Computed values

We ran DD-RSH-CAM with spin-orbit coupling on Mg3Se2Te (space group Cc, #9) and found that its calculated VBM–CBM gap is 3.9 eV.

We ran r²SCAN on Ga2Ge2Se5 (space group Pna21, #33) and found that its calculated VBM–CBM gap is 1.9 eV.

We ran an optimally tuned hybrid with spin-orbit coupling on indium gallium zinc oxide (ZnInGaO4) (space group R3m, #160) and found that its calculated VBM–CBM gap is 3.8 eV. Experimentally, ZnInGaO4 (R-3m) has a band gap of 3.27 eV (powder, optical gap).

We ran HSE06 on La2Ti2O7 (space group Cmc21) and found that its calculated VBM–CBM gap is 4.4 eV. In experiments on La2Ti2O7 (P21), the optical gap is 4.0 eV.

When intermetallic OsSn (space group P213, #198) is calculated with r²SCAN, the calculated VBM–CBM gap is 0.2 eV.

When AgZn2InTe4 (space group I-42m) is calculated with DD-r²SCANH with spin-orbit coupling, the calculated VBM–CBM gap is 1.4 eV.

When K2Zn3Se4 (space group Ibam) is calculated with HSE06, the calculated VBM–CBM gap is 3.0 eV. As measured, K2Zn3Se4 (P2/c) has a band gap of 2.97 eV (powder, diffuse reflectance).

We ran HSE06 on copper zinc aluminum sulfide (CuZn2AlS4) (space group I-42m, #121) and found that its calculated VBM–CBM gap is 3.1 eV.

We ran HSE06 on InSe3Si (space group P-31m, #162) and found that its calculated VBM–CBM gap is 1.5 eV.

When MgNa2O8Si3 (space group P21, #4) is calculated with HSE06, the calculated VBM–CBM gap is 6.2 eV.

When Mg4Nb6O19 (space group I23) is calculated with HSE06, the calculated VBM–CBM gap is 3.8 eV.

When Lu3AlO6 (space group R-3) is calculated with DD-RSH-CAM with spin-orbit coupling, the calculated VBM–CBM gap is 7.6 eV.

When defect chalcopyrite CdGa2S4 (space group I-4) is calculated with an optimally tuned hybrid with spin-orbit coupling, the calculated VBM–CBM gap is 3.8 eV. As measured, it has a band gap of 3.44 eV (defect chalcopyrite, 298 K).

We ran HSE06 on Ge3Te4 (space group Fd-3m, #227) and found that its calculated VBM–CBM gap is 0.0 eV.

When Al4CdSSb4 (space group R3m, #160) is calculated with HSE06, the calculated VBM–CBM gap is 1.3 eV.

When lithium yttrium aluminum oxide (LiY2AlO) (space group P4/mmm, #123) is calculated with r²SCAN, the calculated VBM–CBM gap is 0.0 eV.

When intermetallic Ta2Ga3Al3 (space group P-4m2, #115) is calculated with r²SCAN, the calculated VBM–CBM gap is 0.0 eV.

When SbPS4 (space group P-1) is calculated with r²SCAN+rVV10, the calculated VBM–CBM gap is 2.2 eV.

We ran DD-r²SCANH with spin-orbit coupling on strontium zinc oxide (SrZn3O4) (space group Cm, #8) and found that its calculated VBM–CBM gap is 4.2 eV.

We ran HSE06 on LaO4Y (space group Cm, #8) and found that its calculated VBM–CBM gap is 5.5 eV.

We ran r²SCAN+rVV10 on As2O6Sr (space group P-31m, #162) and found that its calculated VBM–CBM gap is 4.4 eV.

We ran DD-r²SCANH on magnesium hydroxyfluoride (Mg(OH)F) (space group Pnma, #62) and found that its calculated VBM–CBM gap is 10.0 eV.

When MgAl2GeN4 (space group Pmn21) is calculated with HSE06, the calculated VBM–CBM gap is 4.9 eV.

When GaGeO3 (space group P-31m, #162) is calculated with evGW0, the calculated VBM–CBM gap is 4.9 eV.